{"formula": "zircon (ZrSiO4)", "xc": "r²SCAN", "ratio of bulk modulus to shear modulus": 2.13, "longitudinal sound velocity vL [km/s]": 8.91, "transverse sound velocity [km/s]": 4.79, "mean sound velocity vm [km/s]": 5.35, "Debye temperature (ΘD) [K]": 717, "minimum lattice thermal conductivity κ_min [W/(m K)]": 2.1, "measured": "longitudinal speed of sound 8.935 km/s (zircon, single crystal, 298 K, Hill average from single-crystal elastic constants, ultrasonic pulse), transverse speed of sound 4.828 km/s (zircon, single crystal, 298 K, Hill average from single-crystal elastic constants, ultrasonic pulse), mean speed of sound 5.351 km/s (measured elastic constants), Debye temperature 718 K (single crystal, from elastic constants, mean sound speed from measured single-crystal elastic constants)"}
{"formula": "Ba3Pd6In5", "sg": "#71", "xc": "r²SCAN", "unscreened free-electron (Drude) plasma energy [eV]": 3.63, "minimum principal-axis bare plasma energy ħω_p,min [eV]": 3.22, "lowest-energy plasmon [eV]": 10.05, "quasi-static Q_LSPR (−ε1/ε2) at 633 nm": 0.40, "fraction of incident sunlight absorbed by an opaque specimen [%]": 38, "fraction of daylight transmitted by a 10-nm-thick film [%]": 35}
{"formula": "Ge3As2Te6", "sg": "#166", "xc": "HSE06", "theoretical band gap [eV]": 0.40}
{"formula": "BiGeF5", "sg": "#1", "xc": "r²SCAN", "energy separation between the two highest valence bands [eV]": 0.13}
{"formula": "Hf4GaC2", "sg": "Cmcm", "xc": "r²SCAN", "enthalpy of formation [eV per atom]": -0.83}
{"formula": "Mn3O4", "sg": "I41/amd", "xc": "HSE06", "theoretical band gap [eV]": 2.77}
{"formula": "Hf3Ir2Zn", "sg": "#123", "xc": "r²SCAN", "spectral width of the hyperbolic regime [eV]": 0.00, "absorptive part ε2 of the interband dielectric function averaged from 800 to 2500 nm": 31}
{"formula": "NiGa2Te4", "sg": "#1", "xc": "r2SCAN+rVV10", "ωp [eV]": 0.81, "root-mean-square Fermi velocity [×10⁵ m/s]": 2.73, "ρλ [×10⁻¹⁶ Ω m²]": 230, "ħω_p,min [eV]": 0.32, "highest plasma frequency ωp in any direction [eV]": 1.17, "ρλ along the most favorable axis [×10⁻¹⁶ Ω m²]": 127}
{"formula": "Ti2Pd5Pt", "sg": "#55", "xc": "r²SCAN", "real part of the dielectric function at 633 nm": 7.2, "absorptive part ε2 of the complex permittivity for 633 nm light": 55}
{"formula": "Na2AgF4", "sg": "#14", "xc": "r²SCAN", "nearest-neighbour Ag–F distance [angstrom]": 2.09, "nearest-neighbour Na–F distance [angstrom]": 2.24}
{"formula": "ScZr2Ru2", "sg": "#63", "xc": "r²SCAN", "absorptive part of the interband relative permittivity at 0.5 eV": 51, "absorptive part of the interband relative permittivity at 0.75 eV": 34, "absorptive part of the interband relative permittivity at 1 eV": 31, "absorptive part of the interband relative permittivity at 1.25 eV": 33, "absorptive part of the interband relative permittivity at 1.5 eV": 31, "absorptive part of the interband relative permittivity at 2 eV": 23}
{"formula": "K3Au3Sb2", "sg": "R-3m", "case": "121Sb Mössbauer spectrum", "xc": "r2SCAN+rVV10", "Sb isomer shift relative to InSb [mm/s]": 0.73, "e²qQ for Sb [mm/s]": -1.65, "Sb-site Vzz [×10²¹ V/m²]": 3.76, "Sb quadrupolar asymmetry parameter ηQ": 0.00}
{"formula": "NiCu7Zn4", "sg": "#2", "xc": "r²SCAN", "mean net atomic charge of Ni from Bader analysis [e]": -0.19, "mean net atomic charge of Cu from Bader analysis [e]": -0.08, "mean net atomic charge of Zn from Bader analysis [e]": 0.19}
{"formula": "Nb6MoCr", "sg": "#139", "xc": "r²SCAN", "absorptive part of the interband relative permittivity at 0.5 eV": 135, "absorptive part of the interband relative permittivity at 0.75 eV": 53, "absorptive part of the interband relative permittivity at 1 eV": 33, "absorptive part of the interband relative permittivity at 1.25 eV": 28, "absorptive part of the interband relative permittivity at 1.5 eV": 25, "absorptive part of the interband relative permittivity at 2 eV": 25}
{"formula": "CaLaAuGa", "sg": "#216", "xc": "r²SCAN", "real part of the dielectric function at 633 nm": -5.9, "absorptive part ε2 of the complex permittivity for 633 nm light": 22}
{"formula": "Na2CuPdBr6", "sg": "#14", "xc": "r2SCAN+U+rVV10", "mean Bader atomic volume of sodium [Å³]": 9.7, "mean Bader atomic volume of copper [Å³]": 12.6, "mean Bader atomic volume of palladium [Å³]": 15.9, "mean Bader atomic volume of bromine [Å³]": 32.2}